CoSb₂O₆ (P4₂/mnm) by r²SCAN+D3 -> computed band-gap energy 0.15 eV [measured: optical gap 1.82 eV (powder, UV-visible spectroscopy)]
BiAgCs₂Cl₆ double perovskite by DFT (LDA) -> mean atomic volume 28.8 A^3/atom [measured: volume 31.43 Å³/atom (293 K, diffraction)]